Relaxed structures from a DFT study of GaSb (F-43m) with Si on 6.25% of the Ga sites (1.1×10²¹ cm⁻³); periodic array of neutral dopants, at the undoped r2SCAN+rVV10 lattice

They can include metastable forms, forms that only their symmetry keeps from distorting, and reference structures, such as a clean host or a free molecule. Many lattices were held, and may come from another functional.

A doped cell (Ga15SiSb16), relaxed in r2SCAN on the undoped crystal's lattice:
{"group": "I-43m", "cell": {"a": 12.209}, "sites": [["Ga", "6b", 0, 0, 0.5], ["Ga", "24g", 0.0021, 0.2497, 0.7503], ["Sb", "8c", 0.1241, 0.1241, 0.1241], ["Sb", "24g", 0.1243, 0.3743, 0.3743], ["Si", "2a", 0, 0, 0]]}
